Computed values

matlockite-type BaFI (100) (P4/nmm), 6.9 Å film | HSE06@PBE | calculated bandgap energy: 4.09 eV
TiMo (110) (C2/m), 6.9 Å film | LDA | calculated bandgap energy: 0.00 eV
titanium dioxide, (110) surface slab, about 10 Å thick | PBE | calculated bandgap energy: 1.35 eV
InAlO3 (R3c) | PBE0 | calculated bandgap energy: 5.02 eV
HfMoSi (100) (Pnma), 6.9 Å film | PBE | calculated bandgap energy: 0.00 eV
tantalum pentoxide (010) (Cmmm), 6.5 Å film | PBE0@PBE | calculated bandgap energy: 4.49 eV [measured: bulk Ta2O5 (phase not stated): band gap = 4.0 eV]
w-indium nitride (11-20), 9.0 Å film | optB86b-vdW | calculated bandgap energy: 0.35 eV [measured: bulk InN (P63mc): band gap = 0.7 eV (photoluminescence)]
scheelite-type zirconium silicate (001), 10.5 Å film | HSE06@PBE | calculated bandgap energy: 6.23 eV [measured: bulk ZrSiO4 (body-centred tetragonal, I41/amd): band gap = 6.5 eV (approximate)]
Bi2Sb2Se3Te3 (010) (Cm), 4.2 Å film | HSE06@PBE | calculated bandgap energy: 2.38 eV
Hf3Ge2 (P4/mbm) | r²SCAN | calculated bandgap energy: 0.00 eV [measured: band gap = 0 eV (metallic, no gap)]
strontium titanate (R3m) | HSE06 | calculated bandgap energy: 3.36 eV [measured: SrTiO3 (Pm-3m): band gap = 3.2 eV (298 K)]
otavite (cadmium carbonate) (R-3c) | HSE06@PBE | calculated bandgap energy: 4.67 eV